Calculated properties

compound  space group  case  method  theoretical smallest direct gap [eV]  experiment
ordered In₀.₅Ga₀.₅P₀.₅As₀.₅ (112̄0) surface  P3m1  8.1 Å film  HSEsol  2.147  -
rhombohedral Sb2Te3  R-3m  sheet, 1 layer  HSEsol  1.206  -
InAl₂SbAs₂ (100) surface  Imm2  10.5 Å film  PBEsol+D3(BJ)  0.885  -
ordered PbS₀.₆Se₀.₂Te₀.₂ (112̄0) surface  R3m  4.3 Å film  HSEsol  2.123  -
Cd₂HgSTe₂ (010) surface  Imm2  8.9 Å film  HSE06@PBE  1.437  -
K2NaCl3  P-3m1  -  HSE06@PBE  6.248  -
orthorhombic germanium(II) sulfide  -  2D sheet, 5 layers  rVV10  1.449  bulk GeS (Pnma): smallest direct gap = 1.6 eV (single crystal, room-temperature absorption)
α-elemental tin (001) surface  -  13.1 Å film, hydrogen-capped  PBEsol  0.286  bulk Sn (α, Fd-3m): band gap = 0.0 eV (300 K)